nitrate of potash (Pmmn), input structure in space group P21/m | LDA | density: 2.750 g/cm³ | mean distance to the nearest neighbour: 1.544 Å | lattice constant a: 4.930 Å | lattice constant b: 5.336 Å | lattice constant c: 4.642 Å | shortest distance from K to another atom: 2.702 Å [measured: KNO3 (saltpeter, Pnma): density = 2.11 g/cm³ (283.8 K)]
B2 In1 N2 Sb1 (Cm) | PBEsol | density: 3.821 g/cm³ | mean distance to the nearest neighbour: 1.624 Å | lattice constant a: 16.19 Å | lattice constant b: 2.998 Å | lattice constant c: 11.27 Å | β of the conventional cell: 114.6 °
In1 N3 Sc2 (C2/m) | PBEsol | density: 5.888 g/cm³ | mean distance to the nearest neighbour: 2.231 Å | lattice constant a: 5.559 Å | lattice constant b: 9.623 Å | lattice constant c: 5.526 Å | β of the conventional cell: 109.7 °
Al1 Ga1 Sb2 (P3m1) | PBEsol | density: 4.880 g/cm³ | mean distance to the nearest neighbour: 2.656 Å | lattice constant a: 4.328 Å | lattice constant c: 21.41 Å | mean distance from the Sb site to its 4 nearest neighbours: 2.659 Å
Ga1 P2 Y1 (P3m1) | PBE | density: 3.502 g/cm³ | mean distance to the nearest neighbour: 2.481 Å | lattice constant a: 4.142 Å | lattice constant c: 7.038 Å | mean distance from the P site to its 4 nearest neighbours: 2.576 Å
A15 Mo3Ga (Pm-3n) | PBEsol | density: 9.996 g/cm³ | mean distance to the nearest neighbour: 2.530 Å | lattice constant a: 4.916 Å | mean distance from the Mo site to its 14 nearest neighbours: 2.856 Å [measured: a = 4.944 Å (A15)]
F6 Mg1 Pb2 (I4/mmm) | PBE | density: 7.186 g/cm³ | mean distance to the nearest neighbour: 2.221 Å | lattice constant a: 3.955 Å | lattice constant c: 16.33 Å | mean distance from the Mg site to its 6 nearest neighbours: 1.985 Å
niobium monophosphide (P6$_{3}$/mmc) | PBEsol | density: 6.631 g/cm³ | mean distance to the nearest neighbour: 2.523 Å | lattice constant a: 3.273 Å | lattice constant c: 6.690 Å | mean distance from the P site to its 6 nearest neighbours: 2.523 Å [measured: NbP (tetragonal, I41md): density = 6.5 g/cm³ (298 K)]
Au5 Cu1 (R32) | PBE | density: 16.94 g/cm³ | mean distance to the nearest neighbour: 2.866 Å | lattice constant a: 4.977 Å | lattice constant c: 14.37 Å | mean distance from the Cu site to its 12 nearest neighbours: 2.891 Å
In4SbAs3 (Amm2) | PBEsol | density: 5.612 g/cm³ | mean distance to the nearest neighbour: 2.660 Å | lattice constant a: 4.382 Å | lattice constant b: 8.772 Å | lattice constant c: 12.41 Å | mean distance from the Sb site to its 4 nearest neighbours: 2.767 Å
ZrSi6C4Ge3 (R3m) | PBE | density: 4.199 g/cm³ | mean distance to the nearest neighbour: 2.088 Å | lattice constant a: 3.076 Å | lattice constant c: 76.09 Å | mean distance from the Zr site to its 10 nearest neighbours: 2.978 Å
C1 N1 Nb1 V1 (P3m1) | PBE | density: 6.962 g/cm³ | mean distance to the nearest neighbour: 2.145 Å | lattice constant a: 2.912 Å | lattice constant c: 5.517 Å | mean distance from the V site to its 6 nearest neighbours: 2.124 Å
Ge1 O8 Si2 Ti1 (P3m1) | r2SCAN | density: 2.161 g/cm³ | mean distance to the nearest neighbour: 1.661 Å | lattice constant a: 5.418 Å | lattice constant c: 9.208 Å | mean distance from the Ti site to its 4 nearest neighbours: 1.775 Å
Cd1 Hg1 Te2 (Cm), Cm site ordering, fraction of unlike pairs = 56% | r2SCAN | density: 6.669 g/cm³ | mean distance to the nearest neighbour: 2.840 Å | lattice constant a: 15.39 Å | lattice constant b: 4.647 Å | lattice constant c: 13.12 Å | β of the conventional cell: 115.2 °
simple cubic elemental selenium (Pm$\bar{3}$m) | LDA | density: 6.158 g/cm³ | mean distance to the nearest neighbour: 2.772 Å | lattice constant a: 2.772 Å | mean distance from the Se site to its 6 nearest neighbours: 2.772 Å [measured: Se (grey, P3121): density = 4.8 g/cm³ (298 K)]
Pd1 Pt3 Si4 Ti4 (P$\bar{4}$3m) | PBEsol | density: 8.330 g/cm³ | mean distance to the nearest neighbour: 2.519 Å | lattice constant a: 5.833 Å | mean distance from the Si site to its 4 nearest neighbours: 2.526 Å
pyrochlore Bi2Sn2O7 (Fd-3m), +2% uniaxial strain along [001] | PBE | density: 8.136 g/cm³ | mean distance to the nearest neighbour: 2.163 Å | shortest distance from Bi to its first shell of neighbours: 2.334 Å | longest distance from Bi to its first shell of neighbours: 2.641 Å | mean transverse strain: -0.556 %
Mn2 Ni3 Pd2 Pt1 (Pmm2) | PBEsol | density: 11.40 g/cm³ | mean distance to the nearest neighbour: 2.562 Å | lattice constant a: 3.652 Å | lattice constant b: 3.724 Å | lattice constant c: 7.428 Å | mean distance from the Mn site to its 12 nearest neighbours: 2.615 Å
C49-titanium disilicide | PBEsol | density: 4.139 g/cm³ | mean distance to the nearest neighbour: 2.486 Å | lattice constant a: 3.518 Å | lattice constant b: 13.35 Å | lattice constant c: 3.556 Å | shortest distance from Ti to another atom: 2.564 Å [measured: density = 3.85 g/cm³ (C49, X-ray); TiSi2 (Cmcm): a = 3.55, b = 13.49, c = 3.55 Å (film, X-ray diffraction, on the paper's own axes)]
simple cubic arsenic | PBE+D3(BJ) | density: 6.404 g/cm³ | mean distance to the nearest neighbour: 2.688 Å | lattice constant a: 2.688 Å | shortest distance from As to another atom: 2.688 Å [measured: As (grey, R-3m): density = 5.73 g/cm³ (293 K)]
NaBTe2 (Amm2) | PBE | density: 3.735 g/cm³ | mean distance to the nearest neighbour: 2.423 Å | lattice constant a: 3.678 Å | lattice constant b: 5.078 Å | lattice constant c: 13.76 Å | mean distance from the Te site to its first shell of neighbours: 2.202 Å
zirconium(IV) silicate (F$\bar{4}$3m) | PBEsol | density: 2.170 g/cm³ | mean distance to the nearest neighbour: 1.687 Å | lattice constant a: 8.248 Å | mean distance from the Zr site to its 4 nearest neighbours: 1.934 Å [measured: ZrSiO4 (zircon, I41/amd): density = 4.65 g/cm³]
Bi2 Ir1 (P2$_{1}$/c) | PBEsol | density: 13.74 g/cm³ | mean distance to the nearest neighbour: 2.713 Å | lattice constant a: 6.899 Å | lattice constant b: 6.816 Å | lattice constant c: 6.989 Å | β of the conventional cell: 116.2 ° [measured: a = 6.901, b = 6.788, c = 6.962 Å (powder, cell quoted from ICSD 424397, on the paper's own axes)]
stannite Cu2ZnGeSe4 (I-42m) | r2SCAN | density: 5.536 g/cm³ | mean distance to the nearest neighbour: 2.406 Å | lattice constant a: 5.580 Å | lattice constant c: 11.20 Å | mean distance from the Ge site to its 4 nearest neighbours: 2.413 Å [measured: density = 5.54 g/cm³ (tetragonal stannite, calculated from X-ray cell), a = 5.622, c = 11.06 Å (stannite, 300 K)]
Fe2 Ge2 O5 (P$\bar{3}$m1) | rev-vdW-DF2 | density: 5.140 g/cm³ | mean distance to the nearest neighbour: 1.992 Å | lattice constant a: 3.225 Å | lattice constant c: 12.09 Å | mean distance from the Fe site to its 6 nearest neighbours: 2.384 Å
chalcopyrite copper aluminium disulphide | PBEsol | density: 3.548 g/cm³ | mean distance to the nearest neighbour: 2.271 Å | lattice constant a: 5.258 Å | lattice constant c: 10.47 Å | mean distance from the S site to its 4 nearest neighbours: 2.274 Å [measured: density = 3.47 g/cm³ (chalcopyrite), a = 5.323 Å]
Ge1 Ni1 Si1 (P6$_{3}$/mmc) | PBEsol | density: 6.434 g/cm³ | mean distance to the nearest neighbour: 2.511 Å | lattice constant a: 4.311 Å | lattice constant c: 5.112 Å | mean distance from the Si site to its 14 nearest neighbours: 2.763 Å
Cs1 F2 K1 (P4/mmm) | PBE | density: 3.502 g/cm³ | mean distance to the nearest neighbour: 2.912 Å | lattice constant a: 4.135 Å | lattice constant c: 5.823 Å | mean distance from the K site to its 6 nearest neighbours: 2.920 Å
Al1 Mg1 (Fd$\bar{3}$m) | PBEsol | density: 2.228 g/cm³ | mean distance to the nearest neighbour: 3.001 Å | lattice constant a: 8.489 Å
TaWSe4 (P-6m2) | rVV10 | density: 8.505 g/cm³ | mean distance to the nearest neighbour: 2.603 Å | lattice constant a: 3.425 Å | lattice constant c: 13.08 Å | mean distance from the Se site to its 3 nearest neighbours: 2.603 Å [measured: W0.50Ta0.50Se2 (alloy, CdCl2 type, R-3m): density = 8.999 g/cm³ (powder, X-ray density)]
Cs1 La1 O2 (P6$_{3}$/mmc) | PBEsol | density: 6.151 g/cm³ | mean distance to the nearest neighbour: 2.614 Å | lattice constant a: 3.736 Å | lattice constant c: 13.57 Å | mean distance from the La site to its 6 nearest neighbours: 2.451 Å
Au2ZnSnSe4 (I-42m) | PBEsol | density: 7.264 g/cm³ | mean distance to the nearest neighbour: 2.512 Å